When CuGaBr4 (P-42c) is calculated with HSE06, the calculated Eg is 3.31 eV. We ran DD-r²SCANH with spin-orbit coupling on NaIn(CO3)2 (R-3) and found that its calculated Eg is 7.88 eV. We ran HSE06 on ErSeI (Pmmn) (remark: 4f levels left out) and found that its calculated Eg is 2.86 eV. We ran HSE06 on fluorite cadmium(II) fluoride and found that its calculated Eg is 5.26 eV. In experiments on it, the band gap is 7.8 eV (an indirect gap, at an unstated temperature). We ran r2SCAN on Li2CuSn2 (P-3m1) and found that its calculated Eg is 0.00 eV. When pyrite-type osmium(IV) sulfide is calculated with HSE06, the calculated Eg is 0.77 eV. Experiment gives it an optical gap of 2.0 eV (300 K, direct). We ran r²SCAN+rVV10 on InGa2Se3 (C2/m) and found that its calculated Eg is 1.04 eV. When CuSe2Cl (P21/c) is calculated with r²SCAN+rVV10, the calculated Eg is 0.71 eV. In the lab, CuSe2Cl (P21/c) shows a band gap of 1.45 eV. When YSbBr6 (R3) is calculated with HSE06 with spin-orbit coupling, the calculated Eg is 3.69 eV. When AgNbMoO6 (Ima2) is calculated with HSE06, the calculated Eg is 3.59 eV. When BaCa3TiN4 (I41/a) is calculated with HSE06, the calculated Eg is 2.66 eV. When thorium oxide (P-3m1) is calculated with HSE06, the calculated Eg is 5.74 eV. Experimentally, ThO2 (Fm-3m) has a band gap of 5.5 eV (approximate). When Ba2Cd2SbAs2 (C2/m) is calculated with HSE06, the calculated Eg is 0.60 eV. When Zr2CCl2 (R-3m) is calculated with r²SCAN+rVV10, the calculated Eg is 0.00 eV. We ran HSE06 on copper(I) dicyanamide (Cmcm) and found that its calculated Eg is 3.46 eV. We ran r2SCAN on MgSnP2 (P-4m2) and found that its calculated Eg is 0.98 eV. When Sr5Pb3TeBr14 (Imm2) is calculated with HSE06+D3, the calculated Eg is 3.02 eV. We ran HSE06 on ThAgSbO (P4/nmm) and found that its calculated Eg is 0.18 eV. We ran HSE06 on LiSbS2 (P41212) and found that its calculated Eg is 0.95 eV. We ran HSE06 on GaTeCl (Pnnm) and found that its calculated Eg is 2.93 eV. We ran HSE06 on KBiHgSe3 (Cmcm) and found that its calculated Eg is 1.64 eV. We ran r²SCAN+rVV10 on Th2CPo (R-3m) and found that its calculated Eg is 0.00 eV. We ran HSE06 on K3ScCl6 (P21/c) and found that its calculated Eg is 5.55 eV. We ran r²SCAN+rVV10 on Li2InB2 (R-3m) and found that its calculated Eg is 0.00 eV. When InSe (Pnnm) is calculated with HSE06, the calculated Eg is 1.18 eV. As measured, InSe (rhombohedral, R3m) has a band gap of 1.32 eV (indirect). When vacancy-ordered double perovskite cesium hexabromozirconate is calculated with HSE06, the calculated Eg is 3.86 eV. Experiment gives Cs2ZrBr6 (Fm-3m) an optical gap of 3.76 eV (nanostructure, UV-visible absorption onset). When Cd3Te3O8Cl2 (P21212) is calculated with HSE06, the calculated Eg is 3.53 eV. When beta-thallium(I) tellurite is calculated with G0W0 with spin-orbit coupling, the calculated Eg is 3.44 eV. When Li2BaSiSe4 (I-42m) is calculated with HSE06, the calculated Eg is 2.81 eV. In the lab, it shows a band gap of 2.47 eV (tetragonal). When AgGaSiSe4 (Pc) is calculated with HSE06, the calculated Eg is 2.72 eV. When AgGaSiSe4 (orthorhombic) is measured, the band gap is 2.63 eV. When Ba5Nb4O15 (P-3m1) is calculated with HSE06, the calculated Eg is 4.15 eV. In experiments on it, the band gap is 3.59 eV (powder, UV-vis diffuse reflectance). We ran r²SCAN+rVV10 on K2Cu2HfTe4 (C222) and found that its calculated Eg is 1.44 eV.